First-principles data

GGA-PBEsol predicts that wolframite InO₄Ta [P2/c, #13] has a bulk modulus B of 181 GPa. As measured, it has a bulk modulus of 179 GPa (powder, X-ray diffraction under pressure).

MACE-MPA-0 (machine-learned potential) gives FeMn₃Pt₂ [P4/mmm, #123] a bulk modulus B of 170 GPa.

GGA-PBEsol gives CdNi₂Ta [P4/mmm, #123] a bulk modulus B of 150 GPa.

rev-vdW-DF2 gives P₂Te₃ [C2/m, #12] (remark: doubtful: it relaxed to a cell whose proportions differ from the given one's by over 8%) a bulk modulus B of 36 GPa.